First-principles data

| crystal | space group | system | method | remark | result | observed |
|---|---|---|---|---|---|---|
| CsCl-type MgPd | Pm-3m | - | DFT (LDA) | doubtful | mean Fermi velocity 6.097 10⁵ m/s | - |
| Pd2InSb | P4/mmm, #123 | - | DFT-PBE | - | mean Fermi velocity 6.454 10⁵ m/s | - |
| Ni3Fe | I4/mmm, #139 | - | DFT-PBEsol | doubtful | mean Fermi velocity 2.404 10⁵ m/s | - |
| L10 NiCu | - | - | DFT-r2SCAN | - | mean Fermi velocity 3.143 10⁵ m/s | - |
| CuGaO2 | I4mm, #107 | at 16 GPa | r2SCAN+D3(BJ) | - | mean Fermi velocity 6.070 10⁵ m/s | - |
| ordered Si0.5Ge0.5 | P63/mmc, #194 | - | DFT-PBE | - | mean Fermi velocity 11.71 10⁵ m/s; energy relative to the I-4m2 structure 31.79 meV/atom | - |
| Ag3Au | Cmmm, #65 | on the lattice of Ag3In | DFT-r2SCAN | doubtful | mean Fermi velocity 13.60 10⁵ m/s | - |
| CoNiGeSi | Pmm2, #25 | - | DFT-PBEsol | - | mean Fermi velocity 3.217 10⁵ m/s | - |
| ordered Ta0.5Nb0.5P | R-3m, #166 | - | DFT-PBEsol | doubtful | mean Fermi velocity 5.967 10⁵ m/s | - |
| InBNSb | P3m1, #156 | +0.75% biaxial strain in the (11-20) plane | DFT-PBEsol | doubtful | mean Fermi velocity 3.817 10⁵ m/s | - |
| InTe | P63/mmc, #194 | - | PBE+D3(BJ) | doubtful | mean Fermi velocity 7.126 10⁵ m/s | - |
| Au2NiAg | F-43m | - | DFT (LDA) | - | mean Fermi velocity 6.299 10⁵ m/s | - |
| face-centered cubic Rh | - | - | DFT-PBE | - | mean Fermi velocity 5.848 10⁵ m/s; shear modulus (Hill average) 153.5 GPa; Young's modulus (Hill average) 384.1 GPa; elastic constant C11 412.2 GPa; elastic constant C12 179.8 GPa; elastic constant C44 184.9 GPa | shear modulus = 147 GPa (fcc), Young's modulus = 379.06 GPa (fcc), C11 = 413 GPa (single crystal), C12 = 193.5 GPa (single crystal, 300 K), C44 = 184 GPa (fcc, 300 K) |
| L12 Pt3Ga | Pm-3m | - | RPBE | doubtful | mean Fermi velocity 3.574 10⁵ m/s | - |
| hcp Zn | - | +2% uniaxial strain along [0001], other dimensions held | PBE+D3(BJ) | doubtful | mean Fermi velocity 14.96 10⁵ m/s; energy relative to the unstrained cell 1.683 meV/atom | - |
| Au3Cd | Pm-3m, #221 | - | DFT-PBE | doubtful | mean Fermi velocity 11.26 10⁵ m/s | - |